DFT results

Y2HfSiO7 (Cm, #8), uniaxial [001] strain of +1% by DFT (LDA) -> longest distance from Si to its first shell of neighbours 1.670 Å, mean transverse strain -0.318 %
wurtzite indium phosphide (P63mc, #186), uniaxial [1-100] strain of +1.6% by DFT-PBEsol -> lattice constant a 4.194 Å, lattice constant c 6.789 Å, density 4.734 g/cm³, mean distance to the nearest neighbour 2.548 Å, shortest distance from P to its first shell of neighbours 2.548 Å, longest distance from P to its first shell of neighbours 2.558 Å [lab value: InP (P63mc): a = 4.142, c = 6.801 Å (nanostructure, X-ray diffraction); unstrained InP (zincblende, F-43m): density 4.78 g/cm³]